DFT results

Ru-Cu-Zn compound RuCuZn (P4/nmm) / MS-B86bl / N(E) within ~0.2 eV of E_F: 0.457 states/eV per atom
InGa4PAs4 (R3m), +0.75% biaxial strain in the (0001) plane / MGGAC / calculated smallest valence-to-conduction band gap at the same k-point: 1.303 eV
rubidium lithium iridium iodide Rb₂LiIrI₆ (P-3m1), at a pressure of 4 GPa / HSE06 hybrid DFT (remark: without LO-TO splitting) / maximum zone-center phonon frequency (no LO-TO splitting): 302 cm-1
lanthanum ruthenium germanide LaRuGe (P4/nmm) / DFT (PBEsol) / phonon-limited in-plane resistivity ρ_ab at room temperature: 64.43 μΩ·cm / phonon-limited resistivity along the c axis at room temperature: 43.05 μΩ·cm / λ_ep: 0.508 / electron mean free path (EMFP) at room temperature: 2.932 nm
AsBi₅ (Cm) / r²SCAN+D3(BJ) / mean nearest-neighbour (NN) distance of bismuth for a coordination number of 3: 2.985 angstrom
FrRb₂I₂Br (Cm) / r²SCAN+SOC (remark: doubtful: it includes the strain energy of another functional's geometry) / mixing enthalpy with respect to P-3m1 FrRb₂Br₃ and P-3m1 FrRb₂I₃: 7.754 meV/atom
tantalum tungsten nitride TaWN (P31m) / rSCAN / N(E) within ~0.2 eV of E_F: 0.451 states/eV per atom
Si₃C (P-4m2), +1.6% (001) biaxial strain / DFT (PBEsol) / ε_⊥ (normal to the (001) plane): -1.196 %
Ni-Ta-Al compound Ni₂TaAl₃ (Cmmm) / OFR2 / volume: 13.5 Å^3/atom
Pd₆GeSi₂ (P-6) / vdW-DF-C09 / enthalpy of formation: -0.66 eV per atom
gallium vanadium oxide Ga₃VO₇ (R3m) / DFT (PBEsol) / elastic-constant Debye temperature T_D: 487.4 K
ordered Mg₀.₅Cd₀.₅SnAs₂ (I-4) / r2SCAN meta-GGA / lattice parameter a: 6.118 angstrom / lattice parameter c: 11.97 angstrom / ρ_calc: 4.997 g/cm^3 / average nearest-neighbor distance: 2.624 angstrom
Pb3Sc4O9 (R-3), on the lattice of Ba3Sc4O9 / GW (G0W0@HSE06) / calculated band gap: 3.35 eV
gold copper indium sulfide AuCuIn₂S₄ (I-4) / PET-OMAD-S (machine-learned potential) / volume: 22.2 Å^3/atom
Cr-Mn-Ni compound CrMn₂Ni (Fm-3m), +2.4% (001) biaxial strain / PBEsol+SOC (remark: doubtful) / N(E) within ~0.2 eV of E_F: 1.084 states/eV per atom / highest spin magnetic moment among all atomic sites: 2.504 μ_B / maximum absolute site-resolved orbital moment m_orb: 0.043 μ_B
RbLaIn2Cl6 (R3), +1.6% biaxial strain in the (10-10) plane / r²SCANh / calculated smallest valence-to-conduction band gap at the same k-point: 4.621 eV
ordered Al₀.₇₅Ga₀.₂₅O (P1), -2.4% strain applied along the [001] axis / r2SCAN meta-GGA / lowest optical-branch frequency at the BZ center (negative for an imaginary mode): 134.1 cm-1 / mean clamped-ion dielectric constant: 3.869 / directionally averaged long-wavelength refractive index: 1.967
ordered Mg₀.₈Hg₀.₂S₀.₂Te₀.₈ (R3m) / PET-OMAD-S (machine-learned potential) / lowest optical-branch frequency at the BZ center (negative for an imaginary mode): 16.50 cm-1
WZ indium arsenide / PET-OMAD-S (machine-learned potential) / volume: 28.3 Å^3/atom [observed: InAs (F-43m): volume 27.79 Å³/atom (diffraction)]
L12 AuPd₃ (Pm-3m) / MS-PBEl / volume: 15.3 Å^3/atom
zirconium ruthenium germanide Zr₂RuGe (P2₁/m), constrained to the Zr₂CoGe lattice / r2SCAN meta-GGA / average nearest-neighbor distance: 2.600 angstrom / average distance from the Ru site to its 9 nearest neighbors: 2.720 angstrom
titanium niobium tungsten phosphide TiNb₂WP₄ (Pmm2) / DFT (PBEsol) (remark: without LO-TO splitting) / maximum zone-center phonon frequency (no LO-TO splitting): 425 cm-1
ordered ZrW₀.₅Mo₁.₅N₃ (P312) / r²SCAN+SOC / enthalpy of formation: -0.81 eV per atom
Mn-Sn compound Mn₅Sn (Cmmm) / PET-OMat-S (machine-learned potential) / lowest optical-branch frequency at the BZ center (negative for an imaginary mode): 134.0 cm-1